Simulation summary

## Cd3Hg2Te5 (I-4m2)
DFT-HSE06 results
calculated bandgap: 0.80 eV

## Al2 S1 Si1 (I-42d), uniaxial [100] strain of -2%
DFT-r2SCAN results
calculated lowest direct bandgap: 1.782 eV

## MgBeGeSiAs4 (I-4)
SevenNet-0 (machine-learned potential) results
enthalpy of formation: -0.23 eV atom⁻¹

## scheelite LaNbO4
DFT-r2SCAN results
lowest zone-center optical phonon frequency (negative if imaginary): 87.72 cm^-1
one-third of the trace of the high-frequency dielectric tensor: 4.328
long-wavelength refractive index n_∞ averaged over polarisation directions: 2.080
double refraction (n_e − n_o): -0.049
lab value: LaNbO4 (fergusonite, C2/c): refractive index = 2.187 (single crystal, greatest principal value)

## ordered BeS0.5Se0.5 (I-42d), uniaxial [100] strain of +0.8%
DFT-r2SCAN results
cell volume per atom: 15.9 Å3/atom

## ordered Cs0.5Na0.5S (Imm2)
DFT-HSE06 results
density: 2.378 g/cm³
avg. NN distance r_NN: 2.613 Å
lattice constant a: 4.577 Å
length of lattice vector b: 7.581 Å
unit-cell parameter c: 8.854 Å
mean bond length between the Na site and its 6 nearest neighbours: 3.179 Å

## KTlBa2Br6 (R3)
DFT-r2SCAN results
calculated bandgap: 4.70 eV

## TiNBr (R-3m), -3% uniaxial strain along [11-20], other dimensions held
DD-RSH-CAM results
calculated bandgap: 1.66 eV

## As2 B1 Ga1 (P-4m2), 6 GPa
DFT-HSE06 results
calculated lowest direct bandgap: 1.299 eV

## C4 Nb2 Si1 Ta1 (P3m1), 4.5 GPa
DFT-r2SCAN results
cell volume per atom: 12.9 Å3/atom

## ordered CaSe0.25Te0.75 (Cmmm), uniaxial [010] strain of +3%
HSE12s results
calculated lowest direct bandgap: 2.409 eV

## matlockite (PbFCl) (P4/nmm)
vdW-DF3-opt1 results
cell volume per atom: 20.0 Å3/atom
lab value: volume = 20.40 Å³/atom (diffraction)

## Al3 As3 Ga1 Sb1 (Cm), under biaxial strain of -0.5% in the (100) plane
SevenNet-l3i5 (machine-learned potential) results
lowest zone-center optical phonon frequency (negative if imaginary): 60.73 cm^-1

## Cl2 Ge1 I2 Pb1 (P-1)
rVV10 results
density: 4.903 g/cm³
avg. NN distance r_NN: 2.758 Å
lattice constant a: 6.414 Å
length of lattice vector b: 8.727 Å
unit-cell parameter c: 8.798 Å
mean bond length between the Ge site and its 5 nearest neighbours: 2.839 Å

## K4 Ni1 S8 Sb2 (P-1), constrained to the K4NiP2S8 lattice
DFT-HSE06 results
avg. NN distance r_NN: 2.500 Å
mean bond length between the Sb site and its 4 nearest neighbours: 2.326 Å

## Al1 Mo2 Ru4 Si5 (I4/mmm)
PET-OMAD-S (machine-learned potential) results
elastic modulus C44: 97.25 GPa
ν_H: 0.327
longitudinal wave velocity of the polycrystalline aggregate: 6.536 km/s
polycrystalline transverse sound velocity: 3.314 km/s
Debye temperature from elastic wave velocities: 472.4 K